rhombohedral tellurium(VI) oxide (TeO3) in R-3c; HSE06; lattice constant a: 4.959 angstrom; c: 13.01 angstrom; density: 6.317 g/cm^3; mean nearest-neighbour (NN) spacing: 1.905 angstrom; minimum first-shell distance around Te: 1.905 angstrom; longest Te–neighbour distance in the first coordination sphere: 1.905 angstrom; vs lab value: a = 4.908, c = 13.061 Å (diffraction), density = 5.08 g/cm³ (288 to 298 K)
Rb2CoF6 in Fm-3m; AM05; electronic density of states near the Fermi level (within about 0.2 eV): 0.901 states/eV per atom; degree of spin polarisation around EF: -100 %; largest local magnetic moment (spin contribution): 0.819 μB